Computed values

## tetragonal MgZn₂SeTe₂ (space group No. 119)
GGA-PBEsol results
electron effective mass: 0.12 m_e

## B2 IrAl, -0.5% biaxial strain in the (001) plane
optB86b-vdW results
energy relative to the unstrained cell: 0.963 meV/atom
mean in-plane stress, positive in tension: -1.608 GPa

## Zr2TaSbN4 (space group P-6m2)
MACE-MPA-0 (machine-learned potential) results
volume: 13.4 Å³/atom

## hcp Mg (space group No. 194), at 8 GPa
r²SCAN results
volume: 19.4 Å³/atom
measured: Mg (P63/mmc) at ambient pressure: volume = 23.79 Å³/atom (diffraction)